## PtMg2 (Fm-3m, No. 225)
rSCAN results
formation enthalpy: -0.65 eV per atom
measured: PtMg2 (I4/mcm): formation enthalpy -195.6 kJ/mol (powder, 298 K, solution calorimetry in tin)

## monoclinic Li2ZrO3
DFT-PBE results
calculated min. direct gap: 3.920 eV
measured: smallest direct gap 5.5 eV (powder, UV-vis diffuse reflectance)

## LaRu2Si2 (I4/mmm, No. 139)
DFT (r2SCAN) results
average volume per atom: 17.9 Å³ per atom

## K3HoV2Se8 (P21)
DFT-PBE results
formation enthalpy: -1.36 eV per atom

## Au2CuSn (Pmm2, No. 25)
vdW-DF-cx results
electronic density of states near the Fermi level (within about 0.2 eV): 0.287 states/eV per atom

## Si3C2Ge (Cmc21)
PBE+rVV10L results
electronic density of states near the Fermi level (within about 0.4 eV): 0.208 states/eV per atom

## CdZn3O4 (Cm, No. 8), P1 order with 46% unlike pairs
WC results
average volume per atom: 12.8 Å³ per atom

## Mg6STe5 (Cm, No. 8)
WC results
direction-averaged hole mass mh (harmonic mean): 0.488 mₑ

## AlB3N3P (Cm, No. 8), +3% biaxial strain in the (001) plane
GFN1-xTB (tight binding) results
remark: doubtful
direction-averaged hole mass mh (harmonic mean): 0.502 mₑ

## Al4PSbAs2 (I-4, No. 82), +1.6% biaxial strain in the (110) plane
GFN1-xTB (tight binding) results
energy difference ΔE with respect to the unstrained lattice: 4.397 meV atom⁻¹
average of the two in-plane principal stresses (tension taken as positive): 1.948 GPa

## Ag2CuSn (Pmn2_1, No. 31), -1% biaxial strain in the (001) plane
DFT-PBEsol results
electronic density of states near the Fermi level (within about 0.2 eV): 0.263 states/eV per atom
energy difference ΔE with respect to the unstrained lattice: 1.354 meV atom⁻¹
average of the two in-plane principal stresses (tension taken as positive): -1.251 GPa

## Au12Sn3Sb (Pmm2, No. 25)
DFT (LDA) results
electronic density of states near the Fermi level (within about 0.4 eV): 0.286 states/eV per atom

## L11 NiCu
DFT (r2SCAN) results
net spin moment: 0.23 μB/atom

## BaVN2O8 (C2/m)
DFT (r2SCAN) results
maximum local spin moment: 1.040 μB

## CsSnBr2I (Amm2, No. 38), -2% uniaxial strain along [001]
DFT-PBEsol results
longest Cs–X distance (X = first-shell neighbor): 4.225 Å
mean lateral strain ε_lat: 0.676 %

## Mg7ZnO8 (P2/m, No. 10), -1.5% biaxial strain in the (010) plane
DFT-PBE results
lowest zone-center optical phonon frequency (negative if imaginary): 132.7 cm^-1
relative permittivity εr (electronic contribution, averaged over directions): 3.345
n_avg (long-wavelength limit, mean over directions): 1.829